| Formula | Space group | System | Functional | Remark | Calculated smallest direct gap [eV] | experiment |
|---|---|---|---|---|---|---|
| trigonal InNO4 | P3221 | -2% uniaxial strain parallel to [11-20] | DFT-PBE | - | 1.954 | - |
| rhombohedral CaCNAs | R3m | - | HSEsol | - | 2.229 | - |
| trigonal TiSiC2 | P3m1 | +1% uniaxial strain parallel to [0001] | hybrid DFT (HSE06) | - | 1.668 | - |
| CsYCdSe3 | Cmcm | +2% biaxial strain in the (010) plane | HSE06@PBE | - | 2.947 | CsYCdSe3 (Cmcm): optical gap = 2.54 eV (for light along the 11.1 Å axis, at an unstated temperature, by optical absorption, on a single crystal) |
| Hg2TeO3 | Pma2 | at 0.5 GPa | HSE06@PBE | doubtful: the step to a band edge, which was taken from another method's bands, may not hold here | 2.912 | - |
| monoclinic Sn3GeO4 | Cm | - | DFT (LDA) | - | 1.498 | - |
| monoclinic GeSi2N4 | Pm | shear strain of +3% between the [010] and [100] directions | DFT-PBE | - | 3.626 | - |
| orthorhombic SiCO4 | C2221 | - | DFT (LDA) | - | 6.404 | - |
| rutile-type ZrO2 | P42/mnm | - | revPBE | - | 3.614 | ZrO2 (monoclinic, P21/c): smallest direct gap = 5.3 eV (electron energy loss spectroscopy) |
| rhombohedral In2AlGaO6 | R3 | -3% biaxial strain parallel to (0001), zero out-of-plane strain | HSE06@PBE | - | 3.937 | - |
| tetragonal HgCl (dimercury dichloride) | I4/mmm | (100) in-plane biaxial strain of +1% | HSE06@PBE | - | 3.690 | - |
| orthorhombic HfTiO4 (hafnium titanate) | Pmmm | shear strain of +6.75% between the [100] and [001] directions | DFT-PBEsol | - | 1.875 | - |
| monoclinic GeSiO4 | C2 | -1% uniaxial strain parallel to [001] | HSE06@PBE | - | 6.064 | - |
| orthorhombic Mg4HfTiO8 | P2221 | +2.4% biaxial strain parallel to (001), zero out-of-plane strain | hybrid DFT (HSE06) | - | 5.301 | - |
| SnGeO4 | Cmmm | +1% biaxial strain in the (001) plane | HSE03 | - | 2.496 | - |
| rhombohedral PbSi4C5 | R3m | (0001) in-plane biaxial strain of -3.6% | RPBE | doubtful: the gap is so narrow that the bands may be crossed or inverted | 0.208 | - |
| tetragonal KNa2PS4 | I-42m | keeping the KAg2PS4 lattice | HSE06@PBE | - | 3.826 | - |
| tetragonal ZrHfO4 | P-4m2 | (001) in-plane biaxial strain of +2% | GW (G₀W₀@PBE) | - | 5.518 | - |
| Ga3AlN4 | Pm | -2.25% biaxial strain in the (001) plane, other dimensions held | HSE06@PBE | - | 4.069 | Ga3AlN4 (alloy, P63mc): band gap = 3.95 eV (film, 106 nm, 300 K, spectroscopic ellipsometry) |
| 8H-zinc(II) sulfide | P63mc | (0001) in-plane biaxial strain of +1.2% | DFT (r2SCAN) | - | 2.610 | unstrained ZnS (8H, P63mc): band gap = 3.83 eV |
| tetragonal HfTiSi2O8 | I-4m2 | +2.4% biaxial strain parallel to (001), zero out-of-plane strain | HSEsol | - | 3.905 | - |
| rutile titania | P42/mnm | +3.6% biaxial strain parallel to (001), zero out-of-plane strain | GW (G₀W₀@PBE) | - | 3.207 | unstrained TiO2 (rutile, P42/mnm): smallest direct gap = 3.2 eV |
| monoclinic LaGe2TaO6 | C2/m | - | DFT-PBEsol | - | 2.388 | - |
| orthorhombic SnTi2O6 | C222 | keeping the GeTi2O6 lattice | PBE0 | - | 6.136 | - |
| K4CdP2 | R-3m | - | DFT-PBEsol | - | 0.964 | - |
| tetragonal SrCaZrTiO6 | I-4 | - | hybrid DFT (HSE06) | - | 4.561 | - |
| cubic SnSi3C4 | P-43m | -1% uniaxial strain parallel to [111] | PBE0@PBE | - | 3.105 | - |
| cubic CdGa2S4 (cadmium thiogallate) | Fd-3m | - | B3LYP | - | 3.070 | CdGa2S4 (thiogallate, I-4): smallest direct gap = 3.25 eV (300 K, forbidden transition, optical) |
| monoclinic BaLaBiCl8 | C2 | +1% uniaxial strain parallel to [010] | HSE06@PBE | - | 4.454 | - |
| PbZnSe2 | P63mc | - | HSE06@PBE | - | 1.650 | - |
| orthorhombic BaSrHf2O6 | Cmmm | - | DFT-PBE | - | 3.778 | - |
| tetragonal BTiN2Cl | I-4m2 | - | HSEsol | - | 2.470 | - |